Computed values

| Formula | Space group | Case | Method | Remark | Result | measured |
|---|---|---|---|---|---|---|
| MgY2NiLi | Cmmm | - | DFT-PBEsol | - | average volume per atom 22.5 Å³ per atom | - |
| Si3Ge2Sn | P3m1 | - | DFT-r2SCAN | doubtful: it includes the strain energy of another functional's geometry | formation energy from the elements 0.10 eV per atom | - |
| MoRu9 | P-6m2 | -0.5% equibiaxial strain in (0001) | DFT-PBEsol | - | average volume per atom 13.4 Å³ per atom | - |
| L21 VMn2Al | - | - | DFT (LDA) | - | magnetic moment 0.46 μB per atom | saturation moment per atom 0.4575 μB (polycrystal, 5 K, SQUID VSM magnetisation) |